- triclinic SiGe3S8 (#1): HSE06+D3(BJ) max. Γ phonon freq. (computed cell) 571.4 cm⁻¹, SiS2–GeS2 mixing energy (P21/c endmembers as reference) 0.697 meV per atom
- Heusler Co2MnGa (Fm-3m), +0.8% uniaxial strain along [110]: r2SCAN net spin moment 1.10 μB/atom; vs measured: unstrained Co2MnGa (L21 full Heusler, Fm-3m): saturation moment per atom 1 μB (single crystal, SQUID magnetometry)
- GdScO3 (Pnma), -3% uniaxial strain along [001]: PBEsol+SOC maximum site-projected spin moment 6.740 μB, largest magnitude of the atomic orbital moment μ_L 0.017 μB
- In2Ga2Te5S (Cm): r2SCAN+D3(BJ) reciprocal of the direction-averaged inverse hole effective mass 0.506 m_0, max. Γ phonon freq. (computed cell) 255.2 cm⁻¹, InGaS3–InGaTe3 mixing energy (Cmc21 endmembers as reference) 43.31 meV per atom
- tetragonal TaAsP (#129): OFR2 (remark: doubtful: it includes the strain energy of another functional's geometry) formation energy from the elements -0.45 eV/atom
- tetragonal Cu3Al2 (#139), same cell size and shape as Pd3Al2: HSE06 mean density of states in a window of roughly ±0.2 eV centred on E_F 0.156 states/eV per atom
- tetragonal Li2BeGeSe4 (#82), same cell size and shape as Li2BeSiSe4: SCAN0 calculated smallest valence-to-conduction band gap at the same k-point 4.176 eV
- hexagonal TiCoGe (#189), ε_[11-20] = -1.2%, uniaxial: PET-OMat-S (machine-learned potential) strain energy per atom 1.188 meV per atom, uniaxial tensile stress (negative in compression) -2.248 GPa
- monoclinic CaMgLuWO6 (#8): HSE06 mean density of states in a window of roughly ±0.2 eV centred on E_F 0.236 states/eV per atom
- tetragonal CrZnAl2 (#119), same cell size and shape as WZnAl2: PBEsol+SOC net spin moment 0.00 μB/atom
- LaPt2Ge2 (I4/mmm), on the lattice of LaFe2Ge2: HSE12 mean density of states in a window of roughly ±0.2 eV centred on E_F 0.440 states/eV per atom
- cubic Co4Ti3Mn (#229): PBEsol formation energy from the elements -0.34 eV/atom
- rhombohedral Rb2Au6SiGe (#160): r2SCAN+SOC (remark: doubtful: the gap is so narrow that the bands may be crossed or inverted) calculated band gap 0.09 eV
- Al5NP4 (Imm2): r2SCAN cell volume per atom 18.1 Å³ per atom
- Ga3AlN2P2 (Amm2): MS1 formation energy from the elements -0.36 eV/atom
- tetragonal GeSiO4 (#109), ε_[110] = +1%, uniaxial: PBEsol softest optical mode frequency at q = 0 (negative if unstable) 185.1 cm⁻¹, Tr(κ_L)/3 at 300 K 29.08 W/m-K, lattice thermal conductivity perpendicular to the c axis at 300 K 25.35 W/m-K, lattice thermal conductivity κ_L along c at 300 K 36.55 W/m-K, average κ_L at 300 K (isotopically pure) 30.07 W/m-K